Simulation summary

At the r2SCAN+rVV10 level, VPtTe₄ in P2/m, no. 10 (biaxially strained by -3% in the (001) plane) shows a calculated E_g of 0.00 eV.
According to PBE, HfMn6Sn6 in P6/mmm has a calculated E_g sampled on the k-grid (possibly larger than the full-zone gap, set to 0 when less than 0.1 eV) of 0.00 eV.
At the PBEsol level, NiZnGe₂ in P-3m1, no. 164 shows a calculated E_g of 0.00 eV.
According to PBE, Se in C2/m, no. 12 has an average v_F of 5.678 10⁵ m/s.
According to SevenNet-0 (machine-learned potential), TiMnCo in Imma (remark: without LO-TO splitting) has a maximum zone-center phonon frequency (no LO-TO splitting) of 356 cm-1.
According to r2SCAN, ordered Sn₀.₂Si₀.₈C in I-4m2, no. 119 (biaxially strained by +1.5% in the (100) plane) has a calculated E_g of 1.30 eV.
At the PBEsol level, ordered Mg₀.₅Cd₀.₅Te in I-42d, no. 122 shows a lowest ω_opt(Γ) (< 0 if imaginary) of 39.37 cm-1 and an ε_∞ (isotropic average) of 6.906.
According to r2SCAN, ZrNb2 in Fd-3m has a density of states N(E) averaged over approximately E_F ± 0.2 eV of 1.868 states/eV per atom.
According to PET-OMAD-S (machine-learned potential), H2CdO2 in Cm (+1% uniaxial strain along [100]) has a V/N of 9.8 Å³ per atom. In experiments on unstrained H2CdO2 (Cm), the volume is 9.85 Å³/atom (diffraction).
At the LDA level, SrHfO₃ in Pm-3m, no. 221 (cell parameters taken from SrTiO₃) shows a B_0 of 358 GPa.
At the PBE+D3(BJ) level, CdSnO₂ in P4mm, no. 99 (remark: doubtful) shows a lattice parameter c of 4.345 angstrom.
According to Tersoff (force field), GeSi₅ in P3m1, no. 156 (remark: without LO-TO splitting) has a maximum zone-center phonon frequency (no LO-TO splitting) of 525 cm-1.
According to MS2, ordered Sn₀.₇₅Si₀.₂₅C in P-43m, no. 215 (biaxially strained by +0.5% in the (001) plane) has a directional harmonic mean hole mass ⟨1/m_h*⟩⁻¹ of 0.500 m_0.
At the rev-vdW-DF2 level, HfPtS4 in P2/m (on the lattice of HfPtSe4) shows an average nearest-neighbour interatomic distance of 2.476 angstrom and a mean S-site bond distance (CN = 3) of 2.518 angstrom.
At the SevenNet-l3i5 (machine-learned potential) level, Ge₂N₂O in Cmc2₁, no. 36 shows a V/N of 14.2 Å³ per atom. In experiments on it, the volume is 13.68 Å³/atom (diffraction).
According to SevenNet-l3i5 (machine-learned potential), RuAl₅Cu in P-6m2, no. 187 has a V/N of 15.0 Å³ per atom.
According to HSE06@PBE, SrMgH₄ in Cmc2₁, no. 36 (under 6 GPa) has a calculated min. direct gap of 3.953 eV.
According to RPBE, a sheet of Nb5S8 has a vacuum work function of 5.86 eV.
At the r2SCAN level, Ge3Si5C4 in Pm (+2.4% biaxial strain in the (100) plane) shows a density of states N(E) averaged over approximately E_F ± 0.4 eV of 0.148 states/eV per atom and a half-trace of the in-plane stress tensor (compression negative) of 4.425 GPa.
At the LDA level, TiNbS₃Se in P3m1, no. 156 shows a density of states N(E) averaged over approximately E_F ± 0.2 eV of 0.456 states/eV per atom.
At the PBEsol level, Cs₆OCl₄ in R-3c, no. 167 (ε_[11-20] = -0.8%, uniaxial) shows a calculated min. direct gap of 2.272 eV.
According to PBEsol, ordered SrHf₀.₅Zr₀.₅O₃ in P4/mmm, no. 123 (under 6 GPa) has a ΔV/V_0 of -3.227 %.
At the PBE level, MgSn₅O₆ in Cm, no. 8 (remark: doubtful) shows an average electron effective mass of 0.44 m_0.
According to MACE-MPA-0 (machine-learned potential), Cd₂BiTaO₆ in R-3, no. 148 (biaxially strained by -3% in the (0001) plane) has a V/N of 14.2 Å³ per atom.